Calculated properties

Ta2Co3Cu (R-3m) was studied in PBEsol, where its density equals 13.40 g/cm³, its mean distance to the nearest neighbour equals 2.474 Å, its lattice constant a equals 4.764 Å, its lattice constant c equals 11.39 Å and its mean distance from the Ta site to its 16 nearest neighbours equals 2.802 Å.
Ti3NbC4 (R-3m) was studied in PBEsol, where its density equals 5.795 g/cm³, its mean distance to the nearest neighbour equals 2.161 Å, its lattice constant a equals 3.070 Å, its lattice constant c equals 29.97 Å and its mean distance from the Nb site to its 6 nearest neighbours equals 2.196 Å.
BaLa2O4 (Fd-3m) was studied in r2SCAN, where its density equals 5.510 g/cm³, its mean distance to the nearest neighbour equals 2.471 Å, its lattice constant a equals 10.49 Å and its mean distance from the La site to its 6 nearest neighbours equals 2.450 Å.
Within r2SCAN, Ag2HgGeTeSSe2 (P1) is found to have a density of 6.227 g/cm³, a mean distance to the nearest neighbour of 2.441 Å, a lattice constant a of 5.993 Å, a lattice constant b of 5.995 Å, a lattice constant c of 7.295 Å and a mean distance from S to its 4 nearest neighbours of 2.535 Å.
Within r2SCAN, SrPt2Ag3 (P6/mmm) is found to have a density of 10.99 g/cm³, a mean distance to the nearest neighbour of 2.847 Å, a lattice constant a of 5.550 Å, a lattice constant c of 4.538 Å and a mean distance from the Ag site to its 8 nearest neighbours of 2.776 Å.
Au3AgZn2 (P4/mmm) was studied in r2SCAN, where its density equals 14.15 g/cm³, its mean distance to the nearest neighbour equals 2.723 Å and its mean distance from Ag to its 12 nearest neighbours equals 2.965 Å.
Pt2SnPdSe8 (P-1) was studied in r2SCAN+D3(BJ), where its density equals 7.798 g/cm³, its mean distance to the nearest neighbour equals 2.530 Å, its lattice constant a equals 6.599 Å, its lattice constant b equals 6.634 Å, its lattice constant c equals 7.488 Å and its mean distance from Pd to its 6 nearest neighbours equals 2.534 Å.
Within r2SCAN, Ni2InAuSn2 (P-4m2) is found to have a density of 9.811 g/cm³, a mean distance to the nearest neighbour of 2.633 Å, a lattice constant a of 4.302 Å, a lattice constant c of 6.096 Å and a mean distance from the Ni site to its 8 nearest neighbours of 2.636 Å.
Within r2SCAN, GaAl2P3 (Pmn2_1) is found to have a density of 2.929 g/cm³, a mean distance to the nearest neighbour of 2.367 Å, a lattice constant a of 3.870 Å, a lattice constant b of 11.61 Å, a lattice constant c of 5.466 Å and a mean distance from the P site to its 4 nearest neighbours of 2.369 Å.
LaFeGe3 (I4mm) was studied in r2SCAN, where its density equals 7.298 g/cm³, its mean distance to the nearest neighbour equals 2.468 Å, its lattice constant a equals 4.340 Å, its lattice constant c equals 9.969 Å and its mean distance from the Fe site to its 5 nearest neighbours equals 2.330 Å. Experimentally, LaFeGe3 (I4mm) has a = 4.368, c = 9.985 Å (powder X-ray diffraction).
SrCaIr2Fe2Si4 (C222) was studied in r2SCAN, where its density equals 7.354 g/cm³, its mean distance to the nearest neighbour equals 2.500 Å, its lattice constant a equals 5.748 Å, its lattice constant b equals 10.06 Å, its lattice constant c equals 5.750 Å and its mean distance from the Si site to its first shell of neighbours equals 2.375 Å.
Sc2Sn (P6_3/mmc) was studied in r2SCAN, where its density equals 5.121 g/cm³, its mean distance to the nearest neighbour equals 2.965 Å, its lattice constant a equals 5.028 Å, its lattice constant c equals 6.180 Å and its mean distance from the Sc site to its first shell of neighbours equals 3.210 Å.
Within HSE06, La2Ga2TeSe3 (Pm) is found to have a density of 6.291 g/cm³, a mean distance to the nearest neighbour of 2.725 Å, a lattice constant a of 5.981 Å, a lattice constant b of 4.271 Å, a lattice constant c of 8.077 Å and a β of the conventional cell of 90.37 °.
MnFeGa2 (Fm-3m) was studied in r2SCAN, where its density equals 7.668 g/cm³, its mean distance to the nearest neighbour equals 2.601 Å, its lattice constant a equals 6.007 Å and its mean distance from the Ga site to its 8 nearest neighbours equals 2.601 Å.
Within r2SCAN, Cr3Si-type Nb3Rh (-0.5% uniaxial strain along [110]) is found to have a density of 9.307 g/cm³, a mean distance to the nearest neighbour of 2.645 Å, a shortest distance from Nb to its first shell of neighbours of 2.571 Å, a longest distance from Nb to its first shell of neighbours of 3.158 Å and a mean transverse strain of 0.167 %.
niobium digermanide (I4/mmm) was studied in r2SCAN, where its density equals 8.123 g/cm³, its mean distance to the nearest neighbour equals 2.769 Å, its lattice constant a equals 3.385 Å, its lattice constant c equals 8.499 Å and its mean distance from the Nb site to its 10 nearest neighbours equals 2.786 Å. As measured, NbGe2 (CrSi2 type, P6222) has a density of 8.2 g/cm³ (x-ray density).
Within r2SCAN, Pt2CuAl (P4mm) is found to have a density of 14.07 g/cm³, a mean distance to the nearest neighbour of 2.549 Å, a lattice constant a of 3.229 Å, a lattice constant c of 5.441 Å and a mean distance from the Pt site to its 13 nearest neighbours of 2.831 Å.
Within r2SCAN, SrCuSeF (P4/nmm) is found to have a density of 5.689 g/cm³, a mean distance to the nearest neighbour of 2.497 Å, a lattice constant a of 4.054 Å, a lattice constant c of 8.848 Å and a mean distance from the Se site to its 4 nearest neighbours of 2.514 Å. As measured, SrCuSeF (P4/nmm) has a = 4.063, c = 8.842 Å (diffraction).
Within r2SCAN+rVV10, Sn3MoS6Se2 (P3m1) is found to have a density of 4.894 g/cm³, a mean distance to the nearest neighbour of 2.553 Å, a lattice constant a of 3.604 Å, a lattice constant c of 24.20 Å and a mean distance from the Mo site to its 6 nearest neighbours of 2.535 Å.
FePt2Cd (P4/mmm) was studied in r2SCAN, where its density equals 14.88 g/cm³, its mean distance to the nearest neighbour equals 2.693 Å, its lattice constant a equals 2.899 Å, its lattice constant c equals 7.416 Å and its mean distance from the Cd site to its 12 nearest neighbours equals 2.908 Å.
Zn2Cd2SeTe3 (Amm2) was studied in HSE06, where its density equals 5.564 g/cm³, its mean distance to the nearest neighbour equals 2.635 Å, its lattice constant a equals 4.394 Å, its lattice constant b equals 8.833 Å, its lattice constant c equals 12.57 Å and its mean distance from Zn to its 4 nearest neighbours equals 2.637 Å.
Within r2SCAN, HfNbCr4 (F-43m) (-1.5% biaxial strain in the (110) plane) is found to have a density of 9.508 g/cm³, a mean distance to the nearest neighbour of 2.574 Å, a shortest distance from Hf to its first shell of neighbours of 2.853 Å, a longest distance from Hf to its first shell of neighbours of 3.034 Å and a strain normal to the (110) plane of 1.490 %.
Within r2SCAN, cadmium(II) telluride (P4_2/mnm) is found to have a density of 5.368 g/cm³, a mean distance to the nearest neighbour of 2.817 Å, a lattice constant a of 7.976 Å, a lattice constant c of 4.669 Å and a mean distance from Cd to its 4 nearest neighbours of 2.846 Å. When CdTe (F-43m) is measured, the density is 5.854 g/cm³ (single crystal, 293 K).
K6Au2SeS3 (R3) was studied in r2SCAN, where its density equals 3.433 g/cm³, its mean distance to the nearest neighbour equals 2.775 Å, its lattice constant a equals 8.697 Å, its lattice constant c equals 17.80 Å, its mean distance from Se to its nearest neighbour equals 2.427 Å and its mean distance from S to its nearest neighbour equals 2.319 Å.
Within r2SCAN, Na2La2SSe3 (P3m1) is found to have a density of 4.312 g/cm³, a mean distance to the nearest neighbour of 3.012 Å, a lattice constant a of 4.308 Å, a lattice constant c of 14.20 Å and a mean distance from the Na site to its 6 nearest neighbours of 3.132 Å.
Ru5Co (P4/mmm) was studied in PBEsol, where its density equals 12.15 g/cm³, its mean distance to the nearest neighbour equals 2.598 Å, its lattice constant a equals 2.639 Å, its lattice constant c equals 11.08 Å and its mean distance from the Ru site to its 12 nearest neighbours equals 2.639 Å.
NaLi3Zn2Ge2Se8 (P1) was studied in PBEsol, where its density equals 4.117 g/cm³, its mean distance to the nearest neighbour equals 2.430 Å, its lattice constant a equals 6.574 Å, its lattice constant b equals 6.827 Å, its lattice constant c equals 8.551 Å and its mean distance from Li to its 4 nearest neighbours equals 2.557 Å.
SbB3P2As2 (P3m1) was studied in r2SCAN, where its density equals 4.791 g/cm³, its mean distance to the nearest neighbour equals 2.079 Å, its lattice constant a equals 3.234 Å, its lattice constant c equals 14.01 Å and its mean distance from the Sb site to its 4 nearest neighbours equals 3.091 Å.
Within r2SCAN, Nb3Al3Si2C4 (P-3m1) is found to have a density of 5.179 g/cm³, a mean distance to the nearest neighbour of 2.221 Å, a lattice constant a of 3.096 Å, a lattice constant c of 17.92 Å and a mean distance from the Nb site to its first shell of neighbours of 2.212 Å.
CaMgAgAuGa (C222_1) was studied in r2SCAN, where its density equals 6.827 g/cm³, its mean distance to the nearest neighbour equals 2.796 Å, its lattice constant a equals 5.898 Å, its lattice constant b equals 12.27 Å, its lattice constant c equals 5.903 Å and its mean distance from the Ga site to its 8 nearest neighbours equals 2.822 Å.
Within r2SCAN, Cd2Ag3 (Immm) is found to have a density of 9.892 g/cm³, a mean distance to the nearest neighbour of 2.934 Å, a lattice constant a of 3.013 Å, a lattice constant b of 4.084 Å, a lattice constant c of 14.96 Å and a mean distance from the Cd site to its 12 nearest neighbours of 2.969 Å.
Within r2SCAN+rVV10, Sn2S2SeTe (P3m1) is found to have a density of 5.385 g/cm³, a mean distance to the nearest neighbour of 2.678 Å, a lattice constant a of 3.804 Å, a lattice constant c of 12.50 Å and a mean distance from the Sn site to its first shell of neighbours of 2.648 Å.